First-principles data

Within DFT-HSE06, monoclinic SnCuAgTe3 in P21/m, no. 11 (-1.6% axial strain in the [100] direction) is found to have a calculated band gap of 0.0 eV.
trigonal AgYTe2 in P-3m1, no. 164 was studied in SCAN, where its volume equals 28 Å³ per atom.
In the lab, KTaO3 (Pm-3m) shows a volume of 12.69 Å³/atom (298 K, diffraction). Within DFT-PBEsol, perovskite KTO is found to have a volume of 13 Å³ per atom.
monoclinic Pb4Cs4I3Cl9 in Pm, no. 6 (biaxially strained by +3% in the (100) plane, cell otherwise fixed) was studied in DFT-r2SCAN, where its mean distance to the nearest neighbour equals 3.052 Å, its shortest distance from Pb to its first shell of neighbours equals 2.717 Å and its longest distance from Pb to its first shell of neighbours equals 3.486 Å.